Computed values

YWO4 (Cmmm) by r²SCAN -> largest atomic moment 0.39 μB, magnetisation 0.00 T, lead of parallel spins over the best other order -7 meV per magnetic atom
Fe8Ga7BTe8O48 (P3) by HSE (remark: the magnetic order is undecided) -> largest atomic moment 4.13 μB, magnetisation 0.00 T, lead of parallel spins over the best other order -16 meV per magnetic atom
Mo2Fe3Si (P63/mmc) by r²SCAN -> largest atomic moment 2.48 μB, magnetisation 1.13 T, size of the spin polarisation at Fermi level 9 %, lead of parallel spins over the best other order 15 meV per magnetic atom
TiXe15N16H16O48F32 (Cm) by r2SCAN+D4 (remark: the magnetic order is undecided) -> largest atomic moment 0.15 μB, magnetisation 0.01 T, size of the spin polarisation at Fermi level 22 %
SrCo2Ge2 (I4/mmm) by r²SCAN -> largest atomic moment 1.34 μB, magnetisation 0.00 T, size of the spin polarisation at Fermi level 0.00 %, lead of parallel spins over the best other order -31 meV per magnetic atom
NpZnGe2 (P4/mmm) by r²SCAN -> largest atomic moment 3.43 μB, magnetisation 0.00 T, size of the spin polarisation at Fermi level 0.00 %, lead of parallel spins over the best other order -101 meV per magnetic atom
cobalt antimonate (CoSb2O6) (P-31m) by r2SCAN+U -> largest atomic moment 2.69 μB, magnetisation 0.00 T, lead of parallel spins over the best other order -5 meV per magnetic atom [expt.: CoSb2O6 (P42/mnm): ordered moment = 3.3 μB (powder, for Co, neutron diffraction)]
NiOsO4 (Cmmm) by r²SCAN -> largest atomic moment 1.43 μB, magnetisation 0.18 T, size of the spin polarisation at Fermi level 32 %, lead of parallel spins over the best other order 28 meV per magnetic atom
Fe3Sn7 (Im-3m) by r²SCAN -> largest atomic moment 2.57 μB, magnetisation 0.00 T, size of the spin polarisation at Fermi level 0.00 %, lead of parallel spins over the best other order -30 meV per magnetic atom
Sc2Mg2C (P-3m1) by r²SCAN (remark: the magnetic order is undecided) -> largest atomic moment 0.12 μB, magnetisation 0.10 T, size of the spin polarisation at Fermi level 12 %
A15 Ti3Ir by r²SCAN -> largest atomic moment 0.34 μB, magnetisation 0.07 T, size of the spin polarisation at Fermi level 1 %, lead of parallel spins over the best other order -4 meV per magnetic atom
AgAl7W12O48 (P1) by r²SCAN (remark: the magnetic order is undecided) -> largest atomic moment 0.84 μB, magnetisation 0.02 T, lead of parallel spins over the best other order 0.0 meV per magnetic atom
Ga2VO4 (P4122) by HSE -> largest atomic moment 2.16 μB, magnetisation 0.00 T, lead of parallel spins over the best other order -186 meV per magnetic atom
BaGaN (C2/m) by r²SCAN -> largest atomic moment 0.17 μB, magnetisation 0.00 T, size of the spin polarisation at Fermi level 0.00 %, lead of parallel spins over the best other order -23 meV per magnetic atom
Co23Rh24AuAs24 (Pm) by r²SCAN (remark: the magnetic order is undecided) -> largest atomic moment 1.05 μB, magnetisation 0.23 T, size of the spin polarisation at Fermi level 48 %, lead of parallel spins over the best other order 3 meV per magnetic atom
Mn5Ga3 (P4/mmm) by r²SCAN -> largest atomic moment 3.86 μB, magnetisation 0.00 T, size of the spin polarisation at Fermi level 0.00 %, lead of parallel spins over the best other order -89 meV per magnetic atom